Computed values

| compound | space group | case | experiment | theory | remark | net magnetization [Bohr magnetons per atom] |
|---|---|---|---|---|---|---|
| Ba2MoCuN | P4/mmm | - | - | DFT (LDA) | - | 0.23 |
| MgCo5 | P-62m | - | - | DFT-r2SCAN | doubtful: it relaxed to a cell whose proportions differ from the given one's by over 8% | 1.51 |
| 1T-chromium diselenide | - | - | - | DFT-PBEsol | - | 0.74 |
| Pd4Ni | I4/mmm | +1% uniaxial strain along [110] | - | DFT-PBEsol | - | 0.41 |
| ilmenite-type manganese metastannate | - | - | - | DFT (LDA) | not the ground state | 1.00 |
| VInF₃ | Pm3̄m, cubic | biaxial ε_∥ = -1%, (111) plane | - | DFT-r2SCAN | - | 0.00 |
| RuTiAl | I4mm, tetragonal | under +4.5% shear between [110] and [001] | - | DFT-r2SCAN | - | 0.32 |
| quaternary Heusler MnCoNiSn | F-43m | +1% biaxial strain in the (001) plane | unstrained MnCoNiSn (F-43m): saturation moment per atom 1.2 μB (5 K, magnetisation isotherm to 50 kOe) | DFT-HSE06 | - | 1.52 |